Computed values

1. IrMn in P4/mmm, #123, (001) in-plane biaxial strain of +1.5%: HISS density of states within about 0.4 eV of the Fermi energy 0.580 states/eV per atom, spin polarization ratio near the Fermi energy -24.68 %, largest local magnetic moment (spin contribution) 4.114 Bohr magnetons
2. InMn4NiSe8 in F-43m: optB88-vdW density of states within about 0.4 eV of the Fermi energy 0.752 states/eV per atom, spin polarization ratio near the Fermi energy -8.44 %, largest local magnetic moment (spin contribution) 3.307 Bohr magnetons
3. Ge3Bi2Te6 in R3m, at 4 GPa: optPBE-vdW density of states within about 0.4 eV of the Fermi energy 0.283 states/eV per atom
4. Co2FeSi in P4_2/mmc, #131: r2SCAN density of states within about 0.4 eV of the Fermi energy 0.382 states/eV per atom, spin polarization ratio near the Fermi energy -20.31 %, largest local magnetic moment (spin contribution) 3.124 Bohr magnetons [measured: Co2FeSi (L2_1 full Heusler, Fm-3m): ordered moment 2.6 μB (for Fe, 300 K, XMCD at L2)]
5. CaLaNi8Sr2 in R3m, #160, at 12 gigapascals: vdW-DF-cx density of states within about 0.4 eV of the Fermi energy 0.681 states/eV per atom
6. As4SSc6Te in C2/m, #12, ε = +2% along [001], all other strain components zero: r2SCAN density of states within about 0.4 eV of the Fermi energy 0.358 states/eV per atom, strain-induced change in total energy 4.271 meV/atom, uniaxial stress σ (positive in tension) 3.200 GPa
7. Ag15Pt in P-6m2, #187: r2SCAN+SOC density of states within about 0.4 eV of the Fermi energy 0.288 states/eV per atom
8. Nb2Re2S5Te3 in P3m1, #156, +2% biaxial strain in (0001), no Poisson relaxation: HSE06+D3(BJ) density of states within about 0.4 eV of the Fermi energy 0.400 states/eV per atom